Ge5OSe4 [P63/mmc] was studied in r²SCAN+rVV10, where its mass density equals 4.90 g/cc, its energy relative to competing phases equals 273 meV per atom, its cohesive energy (E_coh) equals 3.60 eV per atom and its DOS at EF equals 0.15 per eV per atom. Within r²SCAN+DMFT at 600 K with no U on the anions, paramagnetic, nickel dioxide [P4_2/mnm, tetragonal] (double counting: following, bands: r2scan, kelvin: 600) is found to have a band gap of the paramagnetic state from DMFT of 0.0 eV, an effective mass enhancement from dynamical mean-field theory of 1.09, an electronic specific heat coefficient γ per formula unit from dynamical mean-field theory of 6.6 mJ/(mol K²), a largest long-lived local moment of the paramagnet along a single axis from dynamical mean-field theory of 0.08 Bohr magnetons and a maximum DMFT instantaneous local moment √⟨m_z²⟩ of 1.20 Bohr magnetons. Within r²SCAN+rVV10, AuGeSe3 [P4/nmm, tetragonal] is found to have a formation enthalpy of -0.03 eV per atom. In experiments on CsNdCdTe3 (Cmcm), the density is 5.596 g/cm³ (orthorhombic, calculated from X-ray cell). Within r²SCAN+rVV10, CsNdCdTe3 [Cmcm] is found to have a mass density of 5.58 g/cc and an energy relative to competing phases of -23 meV per atom. HgGa2S2 [P-3m1, trigonal] was studied in r²SCAN+rVV10, where its formation enthalpy equals -0.55 eV per atom. Within hybrid DFT (HSE06), B6C2F12 [R-3, rhombohedral] is found to have a calculated smallest direct band-gap energy Eg,dir of 8.31 eV. Within r²SCAN+rVV10, SnSF2 [P4/nmm] is found to have a mass density of 3.90 g/cc, an energy relative to competing phases of 73 meV per atom and a cohesive energy (E_coh) of 3.90 eV per atom. Fe20TiO32 [R32] was studied in r²SCAN+U, where its V/N equals 11.1 Å³/atom. Within r²SCAN+rVV10, Ni2SeS [P2_1/m, monoclinic] is found to have a net magnetization of 0.00 μB per atom. Within DFT (r2SCAN), Al2IrO5 [C2/c, monoclinic] is found to have a V/N of 9.6 Å³/atom. a NaFe2SbO6(100) slab [Pbcm, orthorhombic] was studied in r²SCAN+U, where its E_surf equals 0.93 J/m^2. Within DFT (r2SCAN), Sr4TiV3O12 [Im-3m, cubic] is found to have a largest atomic magnetic moment of 0.79 Bohr magnetons, a magnetisation μ0M of 0.15 T and a magnetic energy difference ΔE = E_other − EFM (lowest-energy other order) of 10 meV per magnetic atom. Mn2Co [Imma, orthorhombic] was studied in DFT (r2SCAN), where its V/N equals 12.6 Å³/atom. Within r²SCAN+rVV10, RhSbTeO6 [P2_1, monoclinic] is found to have a formation enthalpy of -1.25 eV per atom. Cu4MoO5 [I4] was studied in DFT (r2SCAN), where its V/N equals 13.0 Å³/atom. Al2CrO5 [Cmcm, orthorhombic] was studied in hybrid DFT (HSE06), where its formation enthalpy equals -2.65 eV per atom. Within r²SCAN+rVV10, CmTeI [Pmmn, orthorhombic] is found to have a largest atomic magnetic moment of 6.82 Bohr magnetons, a magnetisation μ0M of 0.00 T and a magnetic energy difference ΔE = E_other − EFM (lowest-energy other order) of -8 meV per magnetic atom. Within r²SCAN+U+rVV10, a Rb4MnCl6(12-32) slab [R-3c, rhombohedral] is found to have an E_surf of 0.31 J/m^2. BiNiO2F [Cm, monoclinic] was studied in hybrid DFT (HSE06), where its mean AM spin splitting at the HSE06 level equals 0.071 eV. Within DFT (r2SCAN), MgAl3GeN5 [Pm] is found to have a formation enthalpy of -1.26 eV per atom. Within derived from a Pourbaix diagram (r²SCAN, with tabulated energies of ions and oxides), orthorhombic cobalt diselenide is found to have a maximum aqueous decomposition free energy per cobalt atom between −0.2 and 0.2 V at pH 0 of 0.67 eV. CaSn2Se4F2 [R-3m, rhombohedral] was studied in DFT (r2SCAN), where its formation enthalpy equals -1.66 eV per atom. Ti2TcO6 [P2/m, monoclinic] was studied in DFT (r2SCAN), where its calculated bandgap equals 0.99 eV. a FeNi2Pt2(311) slab [Cmmm, orthorhombic] was studied in DFT (r2SCAN), where its E_surf equals 2.04 J/m^2.